Computed values

According to LAK, Ag2MnSeO6 (space group R3, No. 146) (on the lattice of Ag2MnTeO6) has a total magnetic moment per atom of 0.30 Bohr magnetons per atom.
According to r2SCANh, Zr2TiVS8 (space group P-3m1, No. 164) has a total magnetic moment per atom of 0.08 Bohr magnetons per atom.
At the HSE06 level, MoGaF6 (space group Fm-3m, No. 225) shows a total magnetic moment per atom of 0.38 Bohr magnetons per atom.
According to PBEsol, CaFe2O4-type NaTi2O4 has a total magnetic moment per atom of 0.14 Bohr magnetons per atom.
According to HSE06, Mn2CoAl (space group F-43m) (+1.5% biaxial strain in the (110) plane) has a total magnetic moment per atom of 2.02 Bohr magnetons per atom. Experiment gives unstrained Mn2CoAl (F-43m) a saturation moment per atom of 0.4875 μB (polycrystal, 5 K, SQUID).
At the PBEsol level, perovskite-type NdRh3B shows a total magnetic moment per atom of 0.50 Bohr magnetons per atom. Measurements on it find a saturation moment per atom of 0.46 μB (polycrystal, magnetization at 2 K in 120 kOe).
At the PBEsol level, Pt4CoAl5 (space group P4/mmm) (+3% shear strain between [001] and [100]) shows a total magnetic moment per atom of 0.07 Bohr magnetons per atom.
At the optB86b-vdW level, Fe6GaTl (space group P4/mmm, No. 123) shows a total magnetic moment per atom of 1.75 Bohr magnetons per atom.
According to r2SCAN+D3(BJ), VS3 (space group P-1, No. 2) (+4.5% shear strain between [100] and [010]) has a total magnetic moment per atom of 0.00 Bohr magnetons per atom.
According to r2SCAN, Ca2CrRh3 (space group R-3m, No. 166) has a total magnetic moment per atom of 0.00 Bohr magnetons per atom.
At the r2SCAN level, Sc2MnCuC (space group P4/mmm, No. 123) (remark: not the ground state) shows a total magnetic moment per atom of 0.59 Bohr magnetons per atom.
At the LDA level, HfVSe2Te2 (space group P-3m1, No. 164) shows a total magnetic moment per atom of 0.20 Bohr magnetons per atom.
At the PBEsol level, MnFeCo2Si2 (space group Pmc21, No. 26) shows a total magnetic moment per atom of 0.90 Bohr magnetons per atom.
According to r2SCAN, Mn6ZnSn (space group Pm, No. 6) has a total magnetic moment per atom of 0.02 Bohr magnetons per atom.
According to HSE06, CoNiFe6 (space group Cmmm) (+6.75% shear strain between [010] and [100]) has a total magnetic moment per atom of 2.52 Bohr magnetons per atom.
According to PBEsol, Co2Pd3Ni3 (space group Pmmm, No. 47) has a total magnetic moment per atom of 0.87 Bohr magnetons per atom.
At the r2SCAN-L level, CoPt (space group R-3m, No. 166) (at 10 GPa) shows a total magnetic moment per atom of 1.05 Bohr magnetons per atom. Experiment gives CoPt (L1_0, P4/mmm) at ambient pressure a saturation moment per atom of 0.95 μB (sample only partially ordered, neutron diffraction).
At the PBEsol level, CeAuGe (space group P63mc) (-0.8% biaxial strain in the (11-20) plane) shows a total magnetic moment per atom of 0.33 Bohr magnetons per atom.
At the LDA level, Co3Cu5 (space group P4/mmm) shows a total magnetic moment per atom of 0.58 Bohr magnetons per atom.
According to HSE06, Co3Pb (space group Cmcm, No. 63) has a total magnetic moment per atom of 1.31 Bohr magnetons per atom.
According to AK13, MnGaNO (space group Pca21, No. 29) (remark: not the ground state) has a total magnetic moment per atom of 1.25 Bohr magnetons per atom.
According to PBEsol, CoAuAgSn2 (space group P3m1) (spins ferromagnetic) has a total magnetic moment per atom of 0.01 Bohr magnetons per atom.
At the PBEsol level, FePd6Ni2 (space group Fmmm, No. 69) (-1.2% biaxial strain in the (001) plane) shows a total magnetic moment per atom of 0.73 Bohr magnetons per atom.
According to MS-B86bl, Ti4CrMoCo2 (space group P4/mmm, No. 123) has a total magnetic moment per atom of 0.36 Bohr magnetons per atom.